r2SCAN gives Sc₃Ni₂Zn in Fd3̄m a theoretical electronic band gap of 0.00 eV.

r2SCAN gives HfZrO₂S₂ in P2₁ a formation energy of -2.80 eV atom⁻¹.

r2SCAN predicts that Si₂(CN₂)N₂ in Aea2 has a volume of 13.2 Å3/atom.

r2SCAN predicts that MoSi₂ in Fddd has a volume of 13.3 Å3/atom. As measured, MoSi2 (I4/mmm) has a volume of 13.42 Å³/atom (diffraction).

r2SCAN+U+rVV10 gives NaCrF₆ in Pnma a shear modulus of elasticity of 14 GPa and a Young's modulus (Y) of 36 GPa.

an estimate of Ce³⁺'s light (r2SCAN+U ΔSCF and a learned potential's force constants, scaled to measurement) predicts that BaLuGaO₂Se₂ in Pnma has an estimated Ce³⁺ 5d→4f emission energy of 1.73 eV.

r2SCAN gives Ni₂CrTh₄N₇(001) surface in Immm (remark: on (001), next to N and Th) a r2SCAN H₂(g) dissociative chemisorption barrier of 0.13 eV, a r2SCAN activation energy for dissociation of adsorbed H₂ of 0.20 eV, a r2SCAN TS energy for H₂ dissociation relative to the gas-phase molecule and clean surface of 0.13 eV and a r2SCAN energy of H₂ fragments coadsorbed on neighboring sites of -0.22 eV.

r2SCAN predicts that Ni₃Pt₈Cu(111̄) surface in C2/m has an adsorption energy E_ads of F at the r2SCAN level of -0.16 eV.

r2SCAN+U predicts that Ca₂MgWO₆ in R3 has a net magnetization of 0.00 μB/atom.

r2SCAN+rVV10 predicts that Ra5Sb4Te3 in R-3m has a γ (most stable face and termination) of 0.47 J/m².

r2SCAN predicts that Zr₄SnB₂N₂ in Pmmn has a density of 6.84 g/cc, an energy above the convex hull of competing phases of 139 meV atom⁻¹, a cohesion energy of 6.53 eV atom⁻¹ and an electronic density of states at the Fermi level N(E_F) of 0.35 per eV per atom.

PBEsol gives CaB₂C₂ in P4/mbm a bulk modulus B of 140 GPa.

r2SCAN predicts that a neutral N-site vacancy in YbMg₂N₂ in P3̄m1 has a net magnetic moment of the vacancy supercell relative to the pristine supercell of 0.58 Bohr magnetons.

r2SCAN+rVV10 predicts that Mg₁₀P₄N₁₃F in Cm has a volume of 10.9 Å3/atom.

r2SCAN gives the (0001) surface of Sm6ReO12 in R-3 a work function φ of 3.63 eV.

r2SCAN predicts that Ta21Se4S3 in Cm has a density of 13.76 g/cc, an energy above the convex hull of competing phases of 92 meV atom⁻¹, a cohesion energy of 7.02 eV atom⁻¹ and an electronic density of states at the Fermi level N(E_F) of 0.62 per eV per atom.

HSE06 predicts that Zn₂InAl₃Se₈ in P4̄ has a theoretical smallest valence-to-conduction band separation at the same k-point of 2.82 eV and a bandgap calculated with spin–orbit coupling (SOC) of 2.68 eV.

r2SCAN gives RaSn₂O₅(001) surface in P1̄ a semilocal ionisation potential IP = E_vac − E_V of 3.75 eV and an electron affinity at the semilocal level of 1.12 eV.

r2SCAN predicts that the (100) surface of ZnAl3GeN5 in P21 has a surface energy per unit area of 2.16 J/m².

r2SCAN+U gives Ti₉W₂O₂₄ in C222 a net magnetization of 0.00 μB/atom.

r2SCAN predicts that AgAsS₂ in R3̄ has a volume of 22.1 Å3/atom. Experiment gives AgAsS2 (R-3) a volume of 21.44 Å³/atom (diffraction).

r2SCAN predicts that double perovskite Sr₂DySbO₆ has a volume of 14.1 Å3/atom.

HSE06 gives Ca₃PbO₄ in I4/mmm a volume of 14.9 Å3/atom.

r2SCAN gives HfNbAl₂ in I4/mmm a formation energy of -0.40 eV atom⁻¹.

PBEsol gives Ti₃C₂As in P6₃/mmc a density of 5.65 g/cc, an energy above the convex hull of competing phases of -12 meV atom⁻¹ and an electronic density of states at the Fermi level N(E_F) of 0.59 per eV per atom.

r2SCAN predicts that CsLi₁₁Nb₁₂O₂₄ in P3̄ has a density of 5.56 g/cc, an energy above the convex hull of competing phases of 37 meV atom⁻¹ and a cohesion energy of 5.95 eV atom⁻¹.

r2SCAN gives Cu₂GeO₃ in Cc a formation energy of -0.98 eV atom⁻¹.

r2SCAN+rVV10 predicts that ordered Mg₀.₂₅Zn₀.₇₅Te in I4̄2m has a volume of 29.4 Å3/atom.

r2SCAN gives Mn₃Fe₃Ge₂ in P6̄m2 a volume of 13.0 Å3/atom.

HSE06 gives AgAlSeS in P1 a theoretical electronic band gap of 2.85 eV.

r2SCAN gives MoAl3 in Immm (no spin) a volume of 14.9 Å3/atom. In the lab, MoAl3 (Cm) shows a volume of 15.11 Å³/atom (diffraction).

r2SCAN predicts that Li₈Sr₃Ca₃Si₄N₁₂ in P2 has a density of 3.43 g/cc, an energy above the convex hull of competing phases of -1 meV atom⁻¹ and a cohesion energy of 4.46 eV atom⁻¹.